Computed values

Nb4BSi in P4/mcc by r²SCAN → volume per atom 15.0 Å^3/atom
Zr3Rh2PdIn3 in P-62m by SevenNet-l3i5 (machine-learned potential) → volume per atom 19.4 Å^3/atom
LaPd2Sn2 in C2/m by PET-OMat-S (machine-learned potential) → volume per atom 23.6 Å^3/atom
GaAlBSb3 in Imm2 by GGA-PBEsol → volume per atom 24.9 Å^3/atom
Ba4Pd2TeS in Imma by HSE → volume per atom 37.3 Å^3/atom
VRh in Cmmm by r²SCAN → volume per atom 13.4 Å^3/atom; vs expt.: VRh (P4/mmm): volume = 13.58 Å³/atom (diffraction)
La3YNi4O10 in Pm by PET-MAD-S 1.6 (machine-learned potential) → volume per atom 12.7 Å^3/atom
CuAg3Ge2S6 in P1 by PET-OMAD-S (machine-learned potential) → volume per atom 20.5 Å^3/atom
FeCoB in Ima2 by GGA-PBEsol → volume per atom 8.5 Å^3/atom
Ga5As2Sb3 in I-4m2 by HSE → volume per atom 26.4 Å^3/atom
InGa7Al2As2Sb8 in Pm by GGA-PBEsol → volume per atom 28.1 Å^3/atom
Pb3Sn3TeSe5 in Cm by GGA-PBEsol → volume per atom 28.1 Å^3/atom